| crystal | symmetry | case | method | remark | result | experiment |
|---|---|---|---|---|---|---|
| tetragonal La2SnTe | I41/amd | - | r2SCAN | - | volume 35.3 Å³/atom | - |
| (231) tetragonal MnAu4 surface | I4/m | - | r2SCAN | - | surface energy 1.11 J/m2 | - |
| L12 Pt3Pb | Pm-3m | - | r2SCAN | - | shear modulus 47 GPa; Young's modulus 129 GPa | - |
| monoclinic La2O(CN2)2 | C2/c | - | r²SCAN+rVV10 | - | density 5.02 g/cm³; energy above competing phases -18 meV/atom; cohesive energy 6.62 eV/atom | - |
| (111) cubic NdCd surface | Pm-3m | - | r2SCAN | - | surface energy 1.01 J/m2 | - |
| Cs6MgO4 | P63mc | - | r²SCAN+rVV10 | - | formation energy -1.48 eV/atom | - |
| spinel cobalt manganite | - | native oxygen interstitial | r²SCAN+U | - | binding energy of one added O atom -1.70 eV; volume that one added O atom takes up 9.7 Å³; change of the cell's net moment with one O atom added 0.00 μB; size of the change of volume on adding one O atom 9.73 Å³ | - |
| BiZn24Ga23O24N24 | Cm | - | r2SCAN | - | magnetic moment 0.00 μB/atom | - |
| Heusler Ni2ZrGa | Fm-3m | - | LDA | - | formation energy -0.58 eV/atom | - |
| monoclinic RbC4O3N2H4I | P21/c | - | HSE06 | - | calculated band gap 3.99 eV | - |
| MnFe14Si | Pm-3m | - | r2SCAN | - | volume 11.9 Å³/atom | - |
| tetragonal Ag2AlBO4 | I-4 | - | HSE06 | - | formation energy -1.75 eV/atom | - |
| Y2Cu3Ga5 | Ibam | - | r²SCAN, at 300 K with vibrations | - | volume at 300 K with vibrations by r2SCAN 17.34 Å³ per atom | - |
| Heusler LuAu2In | - | - | r2SCAN | - | volume 20.2 Å³/atom | volume = 19.84 Å³/atom (diffraction) |
| YNiSi | Pnma | (101) surface | r2SCAN | on (101), with the saddle 0.07 eV below the gas | barrier to splitting gaseous H2 in r2SCAN 0 eV | - |
| monoclinic Ta2MoS6 | Cm | - | r²SCAN+rVV10 | - | shear modulus 35 GPa; Young's modulus 87 GPa | - |